Computed values

crystal; symmetry; theory; result; measured
SmScO3; Pnma; revPBE; "a-axis lattice constant 5.833 Å; unit cell dimension b 8.103 Å; c lattice constant 5.578 Å"; a = 5.758, b = 7.975, c = 5.531 Å (diffraction, on the paper's own axes)
tetragonal ErPO4; -; optB88-vdW; "a-axis lattice constant 6.860 Å; c lattice constant 6.023 Å"; a = 6.851, c = 5.997 Å (diffraction)
FeGe2; I4/mcm; B3LYP; "a-axis lattice constant 6.093 Å; c lattice constant 5.054 Å"; a = 5.9, c = 4.94 Å (tetragonal)
PbVO2(SeO3)F; Pbca; optB88-vdW; "a-axis lattice constant 8.172 Å; unit cell dimension b 13.003 Å; c lattice constant 9.866 Å"; a = 8.147, b = 13.026, c = 9.812 Å (293 K, diffraction, on the paper's own axes)
monoclinic Li2ZrO3; -; SCAN; "a-axis lattice constant 5.363 Å; unit cell dimension b 9.024 Å; c lattice constant 5.393 Å; crystallographic angle β 112.01 °"; a = 5.427, b = 9.031, c = 5.423 Å (powder X-ray diffraction, on the paper's own axes)
V6O13; C2/m; MS2; "a-axis lattice constant 11.888 Å; unit cell dimension b 3.668 Å; c lattice constant 10.117 Å; crystallographic angle β 100.76 °"; a = 11.922, b = 3.68, c = 10.138 Å (on the paper's own axes)
B1 NaH; -; MS2; a-axis lattice constant 4.770 Å; a = 4.89 Å (rock salt)
rock-salt CsH; Fm-3m; PBE+D3; a-axis lattice constant 6.317 Å; a = 6.39 Å (powder, 300 K)
marcasite-type OsAs2; -; revPBE; "a-axis lattice constant 5.490 Å; unit cell dimension b 6.272 Å; c lattice constant 3.063 Å"; a = 5.412, b = 6.19, c = 3.013 Å (diffraction, on the paper's own axes)
scheelite-type SrMoO4; I4_1/a; vdW-DF3-opt2; "a-axis lattice constant 5.400 Å; c lattice constant 11.970 Å"; a = 5.391, c = 12.012 Å (tetragonal scheelite, 300 K, powder XRD)
hcp Ru; P6_3/mmc; r2SCANh; "a-axis lattice constant 2.691 Å; c lattice constant 4.245 Å"; a = 2.704, c = 4.282 Å (hcp, 298 K)
Cs2CdGe3S8; P212121; MS2; "a-axis lattice constant 7.502 Å; unit cell dimension b 13.376 Å; c lattice constant 17.144 Å"; a = 7.419, b = 12.51, c = 17.084 Å (293 K, diffraction, on the paper's own axes)
TiOBr; Pmmn; MS2; "a-axis lattice constant 3.514 Å; unit cell dimension b 3.777 Å; c lattice constant 8.986 Å"; a = 3.485 Å (short in-plane axis, on the paper's own axes)
Rb3Ta2AsS11; Cc; DFT-HSE06; "a-axis lattice constant 14.636 Å; unit cell dimension b 13.391 Å; c lattice constant 9.859 Å; crystallographic angle β 97.90 °"; -
LaNi12B6; Cmc2_1; BEEF-vdW; "a-axis lattice constant 9.657 Å; unit cell dimension b 7.450 Å; c lattice constant 11.148 Å"; a = 9.598, b = 7.414, c = 11.075 Å (diffraction, on the paper's own axes)
Ag2MoI4O14; C2/c; DFT-PBE; "a-axis lattice constant 12.738 Å; unit cell dimension b 5.900 Å; c lattice constant 17.799 Å; crystallographic angle β 98.23 °"; -
Na3MoO4Cl; P4/nmm; BEEF-vdW; "a-axis lattice constant 7.608 Å; c lattice constant 5.417 Å"; a = 7.494, c = 5.341 Å (296 K, diffraction)
hemimorphite (Zn4Si2O7(OH)2·H2O); -; revPBE; "a-axis lattice constant 8.635 Å; unit cell dimension b 10.908 Å; c lattice constant 5.236 Å"; a = 8.388, b = 10.718, c = 5.131 Å (diffraction, on the paper's own axes)
Cs2Sb; Pnma; DFT-r2SCAN; "a-axis lattice constant 16.452 Å; unit cell dimension b 6.465 Å; c lattice constant 11.262 Å"; a = 15.985, b = 6.319, c = 10.995 Å (diffraction, on the paper's own axes)
SeO2; P4_2/mbc; r2SCAN0; "a-axis lattice constant 8.397 Å; c lattice constant 5.026 Å"; a = 8.35 Å (tetragonal)
eitelite Na2Mg(CO3)2; -; vdW-DF2; "a-axis lattice constant 4.994 Å; c lattice constant 16.641 Å"; a = 4.938, c = 16.388 Å (298 K, synchrotron powder XRD)
wurtzite CuH; -; AM05; "a-axis lattice constant 2.820 Å; c lattice constant 4.476 Å"; a = 2.899, c = 4.623 Å (wurtzite)
orthorhombic SrPbO3; Pnma; vdW-DF2; "a-axis lattice constant 6.244 Å; unit cell dimension b 8.627 Å; c lattice constant 6.060 Å"; a = 5.964, b = 8.32, c = 5.86 Å (diffraction, on the paper's own axes)
full-Heusler Co2MnGe; -; RPBE; a-axis lattice constant 5.780 Å; a = 5.743 Å (L2_1 full Heusler)